When PbSrSn2O6 (space group P4/mmm) is calculated with r2SCAN meta-GGA, the atomic volume is 13.5 Å³ per atom.

We ran GFN1-xTB (tight binding) on InGaPAs (space group P3m1) ((0001) plane strained biaxially by +2.4%, remaining dimensions unchanged) and found that its E(ε) − E(0) is 12.00 meV per atom and its average in-plane stress (tensile positive) is 3.098 GPa.

When CsHgAs3O6 (space group R3) ((0001) plane strained biaxially by +1%) is calculated with r2SCAN meta-GGA, the CBM effective mass is 1.09 m₀.

When Ruddlesden-Popper Sr2ZrO4 (space group I4/mmm) (+2.4% biaxial strain in the (001) plane, other dimensions held) is calculated with HSE06@PBE, the calculated direct gap Eg,dir is 5.197 eV.

We ran SevenNet-0+D3(BJ) (machine-learned potential) on mercuric telluride (space group F-43m) and found that its atomic volume is 35.3 Å³ per atom. In experiments on HgTe (F-43m), the volume is 33.50 Å³/atom (diffraction).

We ran PET-OMAD-S (machine-learned potential) on a sheet of WReO6 (+1% biaxial strain in its plane) and found that its E(ε) − E(0) is 3.626 meV per atom and its average in-plane stress (tensile positive) is 3.280 N/m.

We ran DFT (PBE) on Pb2SSe (space group P4/mmm) and found that its calculated direct gap Eg,dir is 0.361 eV. In experiments on PbS0.5Se0.5 (alloy, Fm-3m), the band gap is 0.33 eV (300 K).

When an ultrathin sheet of indium(I) chloride (same cell size and shape as InBr) is calculated with DFT (PBE), the E_vac − E_VBM is 5.48 eV.

When Ru2FePb (space group Fm-3m) is calculated with DFT-LDA, the mean Fermi velocity ⟨vF⟩ is 2.947 10⁵ m/s and the maximum spin magnetic moment on a single atom is 3.023 μ_B.

We ran DFT (PBEsol) on Sr3HfTiO7 (space group I4mm) and found that its calculated direct gap Eg,dir is 2.120 eV.

When alpha-titanium (space group P6_3/mmc) is calculated with DFT (PBEsol), the atomic volume is 16.7 Å³ per atom. In experiments on Ti (P63/mmc), the volume is 17.66 Å³/atom (diffraction).

When Si7Ge3Sn4 (space group Imm2) (+0.5% strain applied along the [010] axis) is calculated with GFN1-xTB (tight binding), the E(ε) − E(0) is 0.155 meV per atom and the uniaxial stress (+ tensile, − compressive) is 0.361 GPa.